DFT results

formula	symmetry	system	theory	remark	result	measured
gallium(II) selenide	-	freestanding sheet, isotropic in-plane strain of +0.75%	PBEsol+D3	-	strain-induced change in total energy 0.792 meV atom⁻¹; average in-plane stress (tensile positive) 0.704 N/m	-
In3Ga3NAs5	Pm	-1.6% uniaxial strain along [001]	PET-OMat-S (machine-learned potential)	-	V/N 23.8 Å³/atom	-
3C-carborundum	F-43m	+1% (111) biaxial strain	GFN1-xTB (tight binding)	-	V/N 11.5 Å³/atom	unstrained SiC (F-43m): volume = 10.35 Å³/atom (diffraction)
ordered PbS0.75Te0.25	R-3m	-	PBEsol	doubtful	conduction-band effective mass 0.12 mₑ	-
PdNi7Si8	Pm	+1% biaxial strain in (010), no Poisson relaxation	PBE	-	density of states N(E) averaged over approximately EF ± 0.4 eV 0.312 states/eV per atom; strain-induced change in total energy 2.434 meV atom⁻¹; ⟨σ∥⟩ (tension positive) 3.153 GPa	-
K2MgNiF6	Fm-3m	at 5 GPa	B3LYP	-	theoretical band gap 6.09 eV	-
Zn2GeSnO6	R3	-	PBEsol	-	conduction-band effective mass 0.20 mₑ	-
Ag6CSe	P-6m2	pressure: 12 GPa	PET-OMat-S (machine-learned potential)	-	V/N 16.1 Å³/atom	-
stannic chloride	C2/c	-	PET-OMat-S+D3(BJ) (machine-learned potential)	-	heat of formation -1.22 eV per atom	-
PbBeS2	P-6m2	-	HSEsol	-	theoretical Eg^dir 1.672 eV	-
IrCoNiPdSi8	R3m	-	PBEsol	-	density of states N(E) averaged over approximately EF ± 0.4 eV 0.233 states/eV per atom	-
Zn4SSe2Te	Pmm2	uniaxial strain ε = +2% along [100]	PBE	-	directionally averaged hole effective mass (harmonic mean) 0.251 mₑ	-
ordered Si0.5Ge0.5	Cm	pressure: 1 GPa	GFN1-xTB (tight binding)	-	V/N 23.6 Å³/atom	-
alpha-MnTe	P63/mmc	-	SevenNet-l3i5 (machine-learned potential)	doubtful: it relaxed to a cell whose proportions differ from the given one's by over 8%	V/N 22.8 Å³/atom	volume = 25.25 Å³/atom (diffraction)
η-AuSn4	Ccce	+1.5% biaxial strain in the (010) plane	LDA	-	density of states N(E) averaged over approximately EF ± 0.2 eV 0.473 states/eV per atom	-
tin(II) sulfide	P63/mmc	-	vdW-DF2	-	density of states N(E) averaged over approximately EF ± 0.2 eV 0.032 states/eV per atom; arithmetic mean of the Voigt and Reuss shear moduli 21.87 GPa; aggregate Young's modulus Y (VRH) 56.11 GPa; relative energy E_rel (reference: Pnma structure) 96.21 meV atom⁻¹	SnS (Pnma): shear modulus = 23.11 GPa (polycrystal, 97% dense, ultrasonic speeds), Young's modulus = 39.6 GPa (ultrasonic pulse echo)
tin(II) sulfate	-	freestanding sheet	PBEsol	-	unit-cell parameter a 5.398 Å; b lattice parameter 7.627 Å; average nearest-neighbor distance 1.600 Å; geometric thickness (center to center of the outermost atoms) 4.835 Å	-
HfNiSi2	P4/mmm	-	r2SCAN	-	density of states N(E) averaged over approximately EF ± 0.2 eV 0.422 states/eV per atom; mean carrier speed at the Fermi energy 5.427 10⁵ m/s	-
Fe3PtPd4Ni4	Pmm2	shear strain of +2.25% between the [100] and [010] directions	AM05	-	net spin moment 1.13 μB/atom	-
Sc3In2Al3N8	C2/m	-	PBEsol	-	V/N 10.6 Å³/atom	-
rock-salt holmium monophosphide	-	-	r2SCAN	not the ground state	V/N 22.4 Å³/atom	volume = 22.26 Å³/atom (diffraction)
TaWAl10	P312	uniaxial strain ε = +2.4% along [11-20]	SevenNet-l3i5 (machine-learned potential)	-	V/N 15.8 Å³/atom	-
ScIn3N4	Pm	-	PBEsol	-	V/N 15.2 Å³/atom	-
rock-salt caesium fluoride	Fm-3m	-	PBEsol	-	mean clamped-ion dielectric constant 2.417	electronic permittivity = 2.16